Simulation summary

C$_{3}$H$_{5}$KO$_{4}$ (space group P2$_{1}$/c, No. 14) was studied in r2SCAN+rVV10, where its gap slope with pressure equals -2.8 meV/GPa, its calculated gap slope with log volume equals 0.06 eV, its calculated least direct gap slope with log volume equals 0.22 eV and its hydrostatic bulk modulus equals 22.7 GPa.

Within r2SCAN+rVV10, C$_{10}$H$_{6}$CdN$_{12}$ (space group I4$_{1}$/amd, No. 141) is found to have a gap slope with pressure of -85.4 meV/GPa, a calculated gap slope with log volume of 2.19 eV, a calculated least direct gap slope with log volume of 2.21 eV and a hydrostatic bulk modulus of 25.6 GPa.

CuMgF$_{4}$ (space group I4/mcm, No. 140) was studied in r2SCAN, where its gap slope with pressure equals 0.4 meV/GPa, its calculated gap slope with log volume equals -0.05 eV, its calculated least direct gap slope with log volume equals -0.03 eV, its log moment slope with log volume equals 0.05 and its hydrostatic bulk modulus equals 111 GPa.

Ag$_{2}$AsOF$_{5}$ (space group Imm2, No. 44) was studied in r2SCAN, where its gap slope with pressure equals -24.4 meV/GPa, its calculated gap slope with log volume equals 0.80 eV, its calculated least direct gap slope with log volume equals 0.67 eV and its hydrostatic bulk modulus equals 32.7 GPa.

C$_{4}$H$_{5}$F$_{2}$NO$_{2}$ (space group P2$_{1}$/c, No. 14) was studied in r2SCAN+rVV10, where its gap slope with pressure equals -9.0 meV/GPa, its calculated gap slope with log volume equals 0.15 eV, its calculated least direct gap slope with log volume equals 0.15 eV and its hydrostatic bulk modulus equals 16.1 GPa.

Within r2SCAN, Li$_{4}$Be$_{3}$(PO$_{4}$)$_{3}$Br sodalite is found to have a gap slope with pressure of 84.0 meV/GPa, a calculated gap slope with log volume of -6.16 eV, a calculated least direct gap slope with log volume of -6.16 eV and a hydrostatic bulk modulus of 73.4 GPa.

Within r2SCAN+U, perovskite rubidium trifluoromanganate is found to have a gap slope with pressure of -0.8 meV/GPa, a calculated gap slope with log volume of 0.05 eV, a calculated least direct gap slope with log volume of -0.25 eV, a log moment slope with log volume of 0.07 and a hydrostatic bulk modulus of 69.1 GPa. Measurements on it find a bulk modulus of 67.5 GPa (single crystal, 300 K, from measured elastic constants, sound velocity).

Within r2SCAN+rVV10, BaSrAgSb (space group F-43m, No. 216) is found to have a gap slope with pressure of -26.5 meV/GPa, a calculated gap slope with log volume of 0.94 eV, a calculated least direct gap slope with log volume of 1.17 eV and a hydrostatic bulk modulus of 35.4 GPa.

Within r2SCAN, Sr$_{2}$ScVO$_{6}$ (space group Fm-3m, No. 225) is found to have a gap slope with pressure of 10.1 meV/GPa, a calculated gap slope with log volume of -1.74 eV, a calculated least direct gap slope with log volume of -1.83 eV and a hydrostatic bulk modulus of 172 GPa.

matlockite-type SrBrF (space group P4/nmm) was studied in r2SCAN, where its gap slope with pressure equals -63.7 meV/GPa, its calculated gap slope with log volume equals 2.56 eV, its calculated least direct gap slope with log volume equals 2.56 eV and its hydrostatic bulk modulus equals 40.2 GPa. In the lab, it shows a bulk modulus of 51 GPa.

Within r2SCAN+rVV10, actinium(III) chloride (space group P6$_{3}$/m, No. 176) is found to have a gap slope with pressure of -11.6 meV/GPa, a calculated gap slope with log volume of 0.36 eV, a calculated least direct gap slope with log volume of 0.99 eV and a hydrostatic bulk modulus of 30.9 GPa.

BaZnOSe (space group P3m1, No. 156) was studied in r2SCAN, where its gap slope with pressure equals 56.9 meV/GPa, its calculated gap slope with log volume equals -3.18 eV, its calculated least direct gap slope with log volume equals -3.18 eV and its hydrostatic bulk modulus equals 55.9 GPa.

Within r2SCAN+U+rVV10, Tl$_{2}$MoBr$_{6}$ (space group I4/m, No. 87) is found to have a gap slope with pressure of -121 meV/GPa, a calculated gap slope with log volume of 2.66 eV, a calculated least direct gap slope with log volume of 1.86 eV, a log moment slope with log volume of 0.05 and a hydrostatic bulk modulus of 22.0 GPa.

Within r2SCAN+rVV10, Sr$_{3}$AlAs$_{3}$ (space group Cmce, No. 64) is found to have a gap slope with pressure of -22.2 meV/GPa, a calculated gap slope with log volume of 1.07 eV, a calculated least direct gap slope with log volume of 1.07 eV and a hydrostatic bulk modulus of 48.0 GPa.

LaTa3O9 (space group P21/m) was studied in r2SCAN, where its gap slope with pressure equals 37.2 meV/GPa, its calculated gap slope with log volume equals -5.11 eV, its calculated least direct gap slope with log volume equals -4.96 eV and its hydrostatic bulk modulus equals 137 GPa.

Within r2SCAN, BaHo$_{4}$Si$_{5}$O$_{17}$ (space group P2$_{1}$/m, No. 11) (remark: 4f levels left out) is found to have a gap slope with pressure of 43.0 meV/GPa, a calculated gap slope with log volume of -5.19 eV, a calculated least direct gap slope with log volume of -4.88 eV and a hydrostatic bulk modulus of 121 GPa.